Calculated properties

- MoPdP8 (P-31c): r²SCAN net magnetic moment μ 0.00 μB per atom
- ordered CsSnI₀.₅Br₂.₅ (#127): r2SCAN+rVV10 atomic volume 39.1 Å³ per atom
- LiPdRhF6 (R3): PBE mass density 4.65 g/cm³, energy relative to competing phases 22 meV/atom, cohesive energy (E_coh) 3.70 eV/atom
- RbW₂I₂Br₅ (#43): r2SCAN+U net magnetic moment μ 0.00 μB per atom
- BiZnO₂Cl (#99): r2SCAN+rVV10 mass density 6.43 g/cm³, cohesive energy (E_coh) 3.74 eV/atom
- FeSi₂ (#12): r²SCAN bulk modulus K 175 GPa; vs observed: FeSi2 (Cmce): bulk modulus = 243.5 GPa
- YbLu₂O₄ (#63): r²SCAN ΔEf -3.61 eV/atom
- Eu2SiO4 (P21/m): r2SCAN+rVV10 atomic volume 14.3 Å³ per atom; vs observed: Eu2SiO4 (Pnma): volume = 14.10 Å³/atom (diffraction)
- RbCuZrS₃ (#65): r2SCAN+rVV10 ΔEf -1.50 eV/atom
- Tl₂SrO₂F₄ (#68): HSE06 HSE06 band gap 1.20 eV
- KAlO₂ (#19): HSE06 computed min. direct gap 5.88 eV
- tetragonal spinel CoMn₂O₄: r2SCAN+U+rVV10 mass density 5.12 g/cm³, energy relative to competing phases -26 meV/atom
- Ru₂VSb (#225), along: 1 1 1: r²SCAN ideal tensile strength 24.3 GPa, tensile strain at maximum stress 16 %
- Ca₅Au₃ (#140): r²SCAN mass density 5.92 g/cm³, energy relative to competing phases -1 meV/atom, cohesive energy (E_coh) 3.30 eV/atom, electronic DOS g(EF) 0.56 per eV per atom
- HfTi₃Ge (#139): r²SCAN mass density 7.41 g/cm³, energy relative to competing phases 22 meV/atom, cohesive energy (E_coh) 5.29 eV/atom, electronic DOS g(EF) 0.77 per eV per atom
- aphthitalite (K₁.₅Na₀.₅SO₄): HSE06 ΔEf -1.93 eV/atom
- Li₂CaGe (#225): PBE net magnetic moment μ 0.00 μB per atom
- Ag₂BiTeI₃ (#8): r2SCAN+rVV10 net magnetic moment μ 0.00 μB per atom
- yavapaiite-type BaMo(PO₄)₂, transition: Néel: PBE+U linear response Weiss temperature from linear-response exchange parameters -20 K; vs observed: Curie-Weiss temperature = -111 K (give or take 11, from the magnetic susceptibility, on a polycrystal)
- Sc3CoNi2Sb3 (Imm2): r²SCAN ΔEf -0.87 eV/atom
- CdMnIn₄S₈ (#160), double counting: following, kelvin: 600: PBEsol+DMFT at 600 K magnetic-ion contribution to the states at the poorer edge of that gap 0.0 %
- hexagonal Laves phase YOs₂: PBE mass density 14.35 g/cm³, energy relative to competing phases -183 meV/atom, cohesive energy (E_coh) 7.30 eV/atom, electronic DOS g(EF) 1.10 per eV per atom
- KIrCl₂F₄ (#15): r²SCAN mass density 4.00 g/cm³, energy relative to competing phases 9 meV/atom, cohesive energy (E_coh) 3.51 eV/atom
- karrooite (MgTi₂O₅) (#63): PBE mass density 3.57 g/cm³, energy relative to competing phases -8 meV/atom, cohesive energy (E_coh) 6.46 eV/atom; vs observed: density = 3.58 g/cm³
- K2HgSiO4 (I-4): r2SCANh ΔEf -1.97 eV/atom
- LiRu₂Si₂ (#139): r²SCAN mass density 5.62 g/cm³, cohesive energy (E_coh) 5.12 eV/atom, electronic DOS g(EF) 0.60 per eV per atom
- NaSrN (#189): r²SCAN ΔEf -0.22 eV/atom
- NaSbS₂ (#43): r2SCAN+rVV10 ΔEf -0.80 eV/atom
- MgSiTe₃ (#12): vdW-DF3-opt2 ΔEf -0.28 eV/atom
- kesterite Ag₂ZnSnTe₄: r2SCAN with spin-orbit coupling energy gap at the r²SCAN level with spin–orbit interaction 0.27 eV
- K2CdTe2 (Ibam): PBE net magnetic moment μ 0.00 μB per atom
- Li2SrSiO4 (I-42m): r²SCAN high-frequency dielectric constant ε∞ (r2SCAN) 2.87